DFT results

KFeTi₃O₈ [Cm] | r2SCAN+U | calculated least direct gap 2.74 eV
Li₃AlP₂ [Ibam] | DFT-HSE06 | calculated least direct gap 2.44 eV; vs experiment: Li3AlP2 (Cmce): band gap 2.45 eV (powder, UV-Vis reflectance)
Cu₃NbSe₃S [R3m] | DFT-HSE06 | calculated least direct gap 2.80 eV
Ba2MgUO6 [Fm-3m] | DFT-r2SCAN | volume 14.8 Å³/atom
NaBeP [P4/nmm] | DFT-r2SCAN | net moment 0.00 μB/atom
Li₂Ni₃IrO₈ [C2/m] | r2SCAN+U | volume 10.1 Å³/atom
PrNbO4 [C2/c] | DFT-r2SCAN | bulk modulus 110 GPa
Cs₃InSn₄ [Cmc2₁] | DFT-r2SCAN | density 4.22 g/cm³ | energy above competing phases 25 meV/atom | cohesive energy 2.51 eV/atom